Q: What does GGA-PBEsol give for ordered Hg0.2Zn0.8S in R3m (ε = +1% along [1-100], all other strain components zero)?
A: The mean nearest-neighbour distance is 2.341 angstrom, the d_min(Zn–first shell) is 2.310 angstrom and the d_max from Zn to its first coordination shell is 2.357 angstrom.

Q: What does GGA-PBEsol give for ZrY2O5 in Pnma (ε_[001] = +2%, uniaxial)?
A: The me* is 0.56 m_0.

Q: What does GGA-PBEsol give for Ti3NbO8 in C2/m?
A: The ⟨d⟩ from the Ti site to its 6 NNs is 1.974 angstrom.

Q: What does GGA-PBEsol give for ordered Si0.5Ge0.2Sn0.3 in R3m (-1.5% (0001) biaxial strain)?
A: The strain perpendicular to the (0001) plane is 0.889 %.

Task: estimate the PET-MAD-S 1.6 (machine-learned potential) result for PdPtTi2Si4 in Pm.
Answer: bulk modulus K 142 GPa

Task: estimate the HSE result for Sb3AsSe3 in R3m.
Answer: calculated lowest direct bandgap 1.712 eV

Q: What does SCAN give for Al2B2N3P in Pmm2 (remark: doubtful)?
A: The hole effective mass (harmonic mean over directions) is 0.966 m_0.

Experimentally, CaSnO3 (Pnma) has an optical gap of 4.44 eV (at an unstated temperature).
Task: estimate the PW91 result for cubic perovskite CaSnO3 in Pm-3m.
Answer: calculated Eg 1.34 eV